| compound | space group | case | theory | remark | result | experiment |
|---|---|---|---|---|---|---|
| InNbS2 | P-6m2 | - | PBEsol | - | cell parameter a 3.279 angstrom; unit cell dimension c 8.633 angstrom | - |
| L12 Pt₃Ga | - | - | r2SCAN | the lattice has imaginary phonons at 295 K in one or more functionals | cell parameter a 3.908 angstrom | a = 3.892 Å (γ', AuCu3 type) |
| zinc blende AlN with Be on 6.25% of the cation sites and compensating vacancies on 2.08% of the N sites | - | stress-free, one quasi-random Al45Be3N47 cell | r2SCAN | not checked against measurements | a-axis lattice constant 4.359 angstrom | - |
| Ca-substituted Ruddlesden-Popper Sr₃Ti₂O₇ (2 Ca on Sr sites per 2 f.u.) | - | lowest arrangement found, stress-free, space group Cc, the ideal Ruddlesden-Popper cell's axes a ≤ b | r2SCAN+rVV10 | not checked against measurements | a-axis lattice constant 3.879 angstrom; cell parameter along the b axis 3.879 angstrom; cell length c 19.907 angstrom; formula unit volume Vfu 149.79 Å3; average bond angle at the anions bridging octahedra 169.8 deg; maximum lattice angle deviation from 90° 0.4 deg | - |
| Ca-substituted rocksalt MgO (4 Ca_Mg per 16-f.u. cell) | - | single quasirandom supercell with P1 symmetry at zero stress, pseudocubic axes a, b, c from shortest to longest | LDA | not checked against measurements | a-axis lattice constant 4.310 angstrom; cell parameter along the b axis 4.311 angstrom; cell length c 4.344 angstrom; formula unit volume Vfu 20.18 Å3; maximum lattice angle deviation from 90° 0.2 deg | - |
| polar orthorhombic (Pca21) Hf0.5Zr0.5O2 with Gd on 6.25% of the cation sites and Ta on 6.25% of the cation sites | - | stress-free, one quasi-random Hf14Zr14Gd2Ta2O64 cell | r2SCAN | not checked against measurements | a-axis lattice constant 5.277 angstrom; unit-cell edge b 5.068 angstrom; c-axis length 5.094 angstrom | - |
| wurtzite Al₀.₆₇Sc₀.₃₃N doped with 8.33% Y on the cation sites | - | (0001) thin film under -2% biaxial strain, one quasirandom Al₂₈Sc₁₆Y₄N₄₈ supercell | LDA | not checked against measurements | a-axis lattice constant 3.244 angstrom; c-axis length 5.075 angstrom | - |
| B2 nickel beryllide | - | - | RPBE | the lattice has imaginary phonons at 295 K in one or more functionals | cell parameter a 2.6335 angstrom | a = 2.608 Å (CsCl type (B2)) |
| zinc blende AlN with Er on 8.33% of the cation sites | - | stress-free, one quasi-random Al44Er4N48 cell | LDA | not checked against measurements | a-axis lattice constant 4.407 angstrom | - |
| tetragonal LaCoGe₃ | I4mm | - | r2SCAN | - | cell parameter a 4.342 angstrom; unit cell dimension c 9.847 angstrom | a = 4.35, c = 9.868 Å (diffraction) |
| tetragonal tungsten disilicide | I4/mmm | C11b phase, hydrostatic pressure fixed at −2 GPa | r2SCAN | - | cell parameter a 3.221 angstrom; unit cell dimension c 7.819 angstrom | WSi2 (MoSi2 type, I4/mmm) at ambient pressure: a = 3.212, c = 7.835 Å |
| Hf-doped rocksalt GaN with Hf on 6.25% of cation sites and charge-compensating cation vacancies on 2.08% | - | zero pressure, one Ga₄₄Hf₃N₄₈ SQS | r2SCAN+rVV10 | not checked against measurements | a-axis lattice constant 4.238 angstrom | - |
| polar Pca2₁ phase of HfO₂ with 6.25 cat.% Ni and compensating vacancies on 3.12% of O sites | - | zero pressure, one Hf₃₀Ni₂O₆₂ SQS | r2SCAN | not checked against measurements | a-axis lattice constant 5.225 angstrom; unit-cell edge b 5.030 angstrom; c-axis length 5.072 angstrom | - |
| polar Pca2₁ phase of ZrO₂ with 9.38 cat.% Zn and compensating vacancies on 4.69% of O sites | - | zero pressure, one Zr₂₉Zn₃O₆₁ SQS | PBEsol | not checked against measurements | a-axis lattice constant 5.231 angstrom; unit-cell edge b 5.039 angstrom; c-axis length 5.098 angstrom | - |
| wurtzite Al₀.₆₇Sc₀.₃₃N alloyed with Mg and Hf at 8.33% and 8.33% of the cation sites, respectively | - | zero pressure, one Al₂₄Sc₁₆Hf₄Mg₄N₄₈ SQS | r2SCAN+rVV10 | not checked against measurements | a-axis lattice constant 3.354 angstrom; c-axis length 4.918 angstrom | - |
| orthorhombic tungsten digermanide | Pnma | short axis b, intermediate axis a, long axis c | r2SCAN | - | cell parameter a 6.379 angstrom; unit-cell edge length b 3.465 angstrom; unit cell dimension c 8.539 angstrom | a = 6.399, b = 3.445, c = 8.544 Å (ICSD cell quoted in a database entry, on the paper's own axes) |
| Zr-doped rocksalt AlN with Zr on 6.25% of cation sites and charge-compensating cation vacancies on 2.08% | - | zero pressure, one Al₄₄Zr₃N₄₈ SQS | r2SCAN | not checked against measurements | a-axis lattice constant 4.091 angstrom | - |
| zinc blende GaN with Zn on 16.7% of the cation sites and Ti on 16.7% of the cation sites | - | stress-free, one quasi-random Ga32Zn8Ti8N48 cell | LDA | not checked against measurements | a-axis lattice constant 4.481 angstrom | - |
| layered hexagonal (held flat) Al0.67Sc0.33N with Y on 4.17% of the cation sites | - | stress-free, one quasi-random Al30Sc16Y2N48 cell | r2SCAN+rVV10 | not checked against measurements | a-axis lattice constant 3.455 angstrom; c-axis length 4.335 angstrom | - |
| polar Pca2₁ phase of ZrO₂ with 12.5 cat.% Sm and compensating vacancies on 3.12% of O sites | - | zero pressure, one Zr₂₈Sm₄O₆₂ SQS | PBEsol | not checked against measurements; a more distorted form of the stress-free polar phase is lower | a-axis lattice constant 5.284 angstrom; unit-cell edge b 5.104 angstrom; c-axis length 5.163 angstrom | - |
| wurtzite GaN with La on 8.33% of the cation sites | - | (0001) film at +1% biaxial strain, one quasi-random Ga44La4N48 cell | r2SCAN+rVV10 | not checked against measurements | a-axis lattice constant 3.281 angstrom; c-axis length 5.217 angstrom | - |
| polar Pca2₁ phase of HfO₂ with 3.12 cat.% Ca and compensating vacancies on 1.56% of O sites | - | (111) thin film under -1% biaxial strain, one quasirandom Hf₃₁CaO₆₃ supercell | r2SCAN | not checked against measurements | a-axis lattice constant 5.227 angstrom; unit-cell edge b 5.018 angstrom; c-axis length 5.063 angstrom | - |
| h-BN-like AlN with 4.17% In substitution on the cation sublattice, layers constrained to be planar | - | zero pressure, one Al₄₆In₂N₄₈ SQS | PBEsol | not checked against measurements | a-axis lattice constant 3.317 angstrom; c-axis length 4.192 angstrom | - |
| wurtzite GaN doped with 33.3% La on the cation sites | - | (0001) thin film under +2% biaxial strain, one quasirandom Ga₃₂La₁₆N₄₈ supercell | LDA | not checked against measurements | a-axis lattice constant 3.462 angstrom; c-axis length 5.353 angstrom | - |